First-principles data

Rb2AgPdI5 [P4/mmm] | r2SCAN+rVV10 | density 4.74 g/cm³ | energy above competing phases 58 meV/atom | cohesive energy 2.70 eV/atom
GaGe2Sb [R3m] | DFT (r2SCAN) | volume 25.9 Å³ per atom
BiCO3F [Pnma] | hybrid DFT (HSE06) | electronic permittivity 2.92 | lowest optical vibration at Γ 23 cm⁻¹ | highest vibration at Γ, with the longitudinal shift 1584 cm⁻¹
CdCaO2 [R-3m] | hybrid DFT (HSE06) | theoretical band gap 3.36 eV [experimental value: Cd0.5Ca0.5O (alloy, Fm-3m): optical gap = 2.83 eV]